Simulation summary

tetragonal CeRu2Si2 (#139), under uniaxial strain of -1% in the [100] direction by DFT (PBEsol) => largest spin moment on one atom 0.199 μB, energy relative to the unstrained cell 0.837 meV/atom, uniaxial stress, positive in tension -1.502 GPa
MnPtS<sub>2</sub> (C2/m) by TPSS => largest spin moment on one atom 4.183 μB
L12 Ni3Pd (Pm-3m) by DFT (PBEsol) => largest spin moment on one atom 0.703 μB, Poisson's ratio (Hill average) 0.311, longitudinal speed of sound in a polycrystal 5.768 km/s, transverse speed of sound in a polycrystal 3.018 km/s, elastic Debye temperature 445.0 K
Eu<sub>4</sub>Ag<sub>3</sub>InAs<sub>4</sub> (P-6m2), under 1 GPa pressure by DFT-LDA => largest spin moment on one atom 6.560 μB
cuprous chromite (C2/m) by optB86b-vdW => largest spin moment on one atom 2.760 μB [experimental value: CuCrO2 (R-3m): ordered moment 2.8 μB (for Cr, give or take 0.2, the largest moment of an elliptical helix, at 5 K, by neutron diffraction, on a single crystal)]
Ti<sub>2</sub>CoCu (P4/mmm) by DFT-LDA (remark: doubtful) => largest spin moment on one atom 0.000 μB
Na2MnGeO5 (P4/nmm) by r2SCAN meta-GGA => largest spin moment on one atom 2.730 μB
Mn<sub>2</sub>PbSb<sub>3</sub>O<sub>8</sub> (Ama2) by PBE+U => largest spin moment on one atom 4.590 μB